Crystal, Symmetry, Case, Functional, Result, experimental value
Al₄CdSb₄Se, "R3m, No. 160", -2.4% uniaxial strain along [11-20], HSE06, theoretical minimum direct band gap 1.426 eV; strain energy per atom 4.395 meV atom⁻¹; uniaxial tensile stress (negative in compression) -1.988 GPa, -
Br₃Cl₄Cs₄IPb₂, "Amm2, No. 38", -, DD-RSH-CAM, theoretical minimum direct band gap 4.304 eV; median of the energy distribution of optical transitions 9.273 eV, -
CrSe₄Te₂W₂, "P3m1, No. 156", at 2 GPa, GW (G0W0 from r2SCAN), theoretical minimum direct band gap 0.976 eV, -
RbZnAs, P63/mmc, -, HSE06, theoretical minimum direct band gap 0.955 eV; orientationally averaged effective hole mass (harmonic average) 0.147 mₑ, -
zinc oxide, "P3m1, No. 156", +1.2% uniaxial strain along [11-20], DD-RSH-CAM, theoretical minimum direct band gap 3.220 eV; median of the energy distribution of optical transitions 11.31 eV, unstrained ZnO (P63mc): band gap = 3.2 eV (bulk)
B₂MgTe₄, "I4/m, No. 87", -, LMBJ, theoretical minimum direct band gap 0.660 eV, -
AgCNO, "P2₁/m, No. 11", at 3 GPa, TPSSh, theoretical minimum direct band gap 4.034 eV, -
PbHfO3, Ima2, +4.5% shear strain between [001] and [010], PBE0, theoretical minimum direct band gap 4.035 eV, "unstrained PbHfO3 (perovskite, Pbam): band gap = 3.4 eV (optical measurement)"